{"compound": "Co₆La₂Ge₃", "space_group": "P6̄2m, no. 189", "method": "PBE", "a-axis lattice constant [Å]": 7.208, "cell length c [Å]": 4.073}
{"compound": "PtSe₂", "system": "two-dimensional crystal, at the lattice parameters of PtS₂", "method": "HSE06@PBE", "ionization energy [eV]": 5.62}
{"compound": "AlScO₃ perovskite", "space_group": "Pnma, no. 62", "system": "(010)-plane biaxial strain: +1.5%", "method": "PBEsol", "maximum first-shell O–neighbour separation r_max [Å]": 2.346, "(010) out-of-plane strain [%]": -1.337}
{"compound": "TaBiSn₂O₆", "space_group": "Pmm2, no. 25", "method": "PBE0@PBE", "calculated direct band gap [eV]": 3.295}
{"compound": "D022 Pd₃V", "space_group": "I4/mmm, no. 139", "method": "PW91", "magnetic moment [μ_B/atom]": 0.12}
{"compound": "HfSc₂O₅", "space_group": "Cmc2₁, no. 36", "system": "uniaxial strain ∥ [100]: -2.4%", "method": "PBEsol", "strain-induced change in total energy [meV atom⁻¹]": 5.068, "σ_uniaxial (tensile > 0) [GPa]": -4.909}
{"compound": "La2PtAuAl6", "space_group": "Cm", "system": "at 2 GPa", "method": "SevenNet-0 (machine-learned potential)", "mean atomic volume [Å^3/atom]": 20.4}
{"compound": "Sc2InAlO6", "space_group": "R3", "system": "at 2 GPa", "method": "HSE03", "calculated direct band gap [eV]": 5.422}
{"compound": "Cu₄LaCe", "space_group": "F4̄3m, no. 216", "method": "PET-OMat-S (machine-learned potential)", "softest optical mode frequency at q = 0 (negative if unstable) [cm-1]": 79.67}
{"compound": "Bi₂Hg₃", "space_group": "Pn3̄m, no. 224", "method": "SevenNet-0 (machine-learned potential)", "softest optical mode frequency at q = 0 (negative if unstable) [cm-1]": -44.36}
{"compound": "RuHfSr₂O₆", "space_group": "C2/m, no. 12", "system": "(100)-plane biaxial strain: +1%", "method": "MACE-MPA-0 (machine-learned potential)", "strain-induced change in total energy [meV atom⁻¹]": 2.543, "⟨σ∥⟩ (tension positive) [GPa]": 3.035}
{"compound": "Ga4NPSb2", "space_group": "R3m", "method": "PBEsol", "a-axis lattice constant [Å]": 3.927, "cell length c [Å]": 39.21, "mass density [g/cm³]": 5.397, "average nearest-neighbor distance [Å]": 2.318}
{"compound": "InSc₂YN₄", "space_group": "Cm, no. 8", "system": "uniaxial strain ∥ [100]: +1%", "method": "PBEsol", "calculated energy band gap [eV]": 0.64}
{"compound": "In₂AsN", "space_group": "P4̄m2, no. 115", "system": "(001)-plane biaxial strain: -2%", "method": "PBE+D3(BJ)", "remark": "doubtful", "DOS within ~0.2 eV of EF [states/eV per atom]": 0.177}
{"compound": "GaInPSb", "space_group": "R3m, no. 160", "method": "PBEsol", "mass density [g/cm³]": 5.204, "average nearest-neighbor distance [Å]": 2.476, "a-axis lattice constant [Å]": 4.240, "cell length c [Å]": 20.74, "average Ga-site bond length (first coordination sphere) [Å]": 2.354}
{"compound": "BaInP", "space_group": "I41md", "system": "at 3 GPa", "method": "optB86b-vdW", "remark": "doubtful: the gap is so narrow that the bands may be crossed or inverted", "calculated energy band gap [eV]": 0.11}
{"compound": "Ni₃PdSi₄", "space_group": "Pm, no. 6", "system": "(001) plane strained biaxially by +1.5%, remaining dimensions unchanged", "method": "WC", "calculated energy band gap [eV]": 0.00}
{"compound": "HfSiO₄", "space_group": "Cmmm, no. 65", "system": "(001)-plane biaxial strain: +2.4%", "observed": "unstrained HfSiO4 (amorphous): band gap 6.0 eV", "method": "r2SCAN", "calculated energy band gap [eV]": 2.22}
{"compound": "VSeTe", "system": "two-dimensional crystal, isotropic in-plane strain of +0.5%", "method": "AM05", "magnetic moment [μ_B/atom]": 0.33}
{"compound": "LuPb2NbO6", "space_group": "P4/mmm", "method": "revPBE", "remark": "doubtful", "hole effective mass (harmonic mean over directions) [m_0]": 0.806}
{"compound": "Te₂SO₉", "space_group": "Cmmm, no. 65", "system": "under 16 GPa pressure", "method": "PBE", "a-axis lattice constant [Å]": 6.832, "cell length b [Å]": 11.59, "cell length c [Å]": 3.667, "mass density [g/cm³]": 4.934, "average nearest-neighbor distance [Å]": 1.750, "smallest first-neighbour distance of tellurium [Å]": 1.833}
{"compound": "SnZrBa₂O₆", "space_group": "P4/mmm, no. 123", "observed": "BaZr0.5Sn0.5O3 (alloy, Pm-3m): band gap 4.2 eV (UV-vis diffuse reflectance at room temperature)", "method": "HSE06@PBE", "calculated direct band gap [eV]": 4.274}
{"compound": "Sn₄AuIn₄Ag", "space_group": "C2, no. 5", "method": "PET-OMat-S (machine-learned potential)", "mean atomic volume [Å^3/atom]": 26.1}
{"compound": "Sn₂In₃Cu₃", "space_group": "P4mm, no. 99", "method": "LDA", "calculated energy band gap [eV]": 0.00}